Computed values

1. Sr2FeTaO6 (P21/c): r²SCAN+U calculated bandgap energy 2.68 eV [lab value: Sr2FeTaO6 (alloy, Pnma): band gap = 2.08 eV (nanostructure, diffuse reflectance)]
2. Ba6Te2Se3S (C2/m): r²SCAN+rVV10 shortest Ba–Se bond length 3.27 Å, shortest Ba–S bond length 3.29 Å, shortest Ba–Te bond length 3.42 Å
3. MoCoPt6 (C2/m, monoclinic): r2SCAN meta-GGA bulk modulus K 261 GPa
4. AgCuF4 (I4/mcm, tetragonal): r²SCAN+U C_abs/V of a small sphere in water (400–700 nm) 8.8 μm²/μm³, C_abs/V of a small sphere in water (700–1350 nm) 18 μm²/μm³
5. C26H24N2O6 (P-1, triclinic): r²SCAN+rVV10 shifted to the HSE06 gap calculated absorption onset relative to the band gap 0.34 eV, E_onset (direct absorption, α = 10/μm) 3.48 eV, direct absorption coefficient at 589 nm 0.00 per μm, ideal solar cell efficiency for a 0.5 μm thick absorber with direct absorption only 3.5 %
6. Y4CuC2S (P-6m2): r2SCAN meta-GGA ρλ product along the least favorable axis 96.3 ×10⁻¹⁶ Ω m²
7. Ba8IrAg2Au (P2/m, monoclinic): r2SCAN meta-GGA DOS at EF with SOC 0.67 per eV per atom
8. Ba4CoTa10O30 (Imm2, orthorhombic): r²SCAN+U fully spin-polarised energy range at the top of the valence band 0.18 eV, opposite-spin CBM relative to the overall CBM 0.00 eV